[PBE0] Sr2YNbO6 (P21/c): static k value = 32; vs experimental value: static permittivity 32 (ceramic, microwave frequency)
[HSEsol] neodymium aluminate perovskite (R-3c) (remark: of the electrons alone, at long wavelengths): n = 2.02, optical birefringence = 0.0264
[vdW-DF2] rock-salt nickel oxide (remark: in its own antiferromagnetic order): net magnetic moment μ = 0.0 μB per atom
[optB86b-vdW] titanium nitride (TiN): net magnetic moment μ = 0.0 μB per atom
[RPBE] orthorhombic gadolinium manganite (GdMnO3) (Pnma): volume = 12 Å³ per atom; vs experimental value: volume 11.59 Å³/atom (diffraction)
[vdW-DF2] LaNiO2 (P4/mmm): length of lattice vector a = 4.072 Å, unit-cell edge length c = 3.447 Å; vs experimental value: a = 3.958, c = 3.363 Å (infinite-layer tetragonal, 300 K, powder XRD)
[PBE] Ca3WO6 (P21/c): ΔHf = -2.8 eV/atom; vs experimental value: formation enthalpy -2930.5 kJ/mol, or -3.0372 eV/atom (298 K)
[LDA] CdI2-type titanium ditelluride: ΔHf = -0.7 eV/atom; vs experimental value: formation enthalpy -50.9 kcal/mol, or -0.736 eV/atom
[vdW-DF2] rhombohedral Sn4As3 (R-3m) (remark: without LO-TO splitting): top zone-centre optical mode = 154 cm⁻¹; vs experimental value: Sn4As3 (R3m): highest zone-centre phonon 178 cm⁻¹ (single crystal, polarized Raman)
[rev-vdW-DF2] CdCl2-type NiI2 (R-3m): ΔHf = -0.1 eV/atom; vs experimental value: formation enthalpy -90 kJ/mol (trigonal, 298 K)
[RPBE] wittichenite BiCu3S3: calculated direct gap Eg^dir = 0.90 eV; vs experimental value: BiCu3S3 (P212121): smallest direct gap 1.18 eV (film, 80 K, optical absorption onset)
[HSE06+D3] 3R-silver gallium oxide: volume = 12 Å³ per atom; vs experimental value: AgGaO2 (Pna21): volume 13.59 Å³/atom (293 K, diffraction)
[r2SCAN0] alpha-MoO3 (Pnma): ΔHf = -1.9 eV/atom; vs experimental value: formation enthalpy -745.17 kJ/mol (orthorhombic, 298.15 K, combustion calorimetry)
[PBE0] rock-salt cesium hydride: ΔHf = -0.2 eV/atom; vs experimental value: formation enthalpy -11.92 kcal/mol (298 K, reaction calorimetry with HCl)
[BEEF-vdW] MnV2O4 (Fd-3m): Mn spin magnetic moment ms = 3.83 Bohr magnetons, V spin magnetic moment ms = 1.46 Bohr magnetons; vs experimental value: ordered moment 4.2 μB (for Mn, roughly, at 5 K, by neutron diffraction, on a powder), ordered moment 1.3 μB (for V, roughly, at 5 K, by neutron diffraction, on a powder)
[BEEF-vdW] antifluorite magnesium plumbide: rigidity modulus μ of the isotropic aggregate = 21.3 GPa, E_iso = 52.3 GPa, Poisson's ratio of a randomly oriented polycrystal = 0.228, c11 = 52.6 GPa, c12 = 21.8 GPa, c13 = 21.8 GPa; vs experimental value: shear modulus 28.4 GPa (Voigt average from measured stiffnesses), Young's modulus 68.2 GPa, Poisson's ratio 0.21, C11 71.7 GPa, C12 22.1 GPa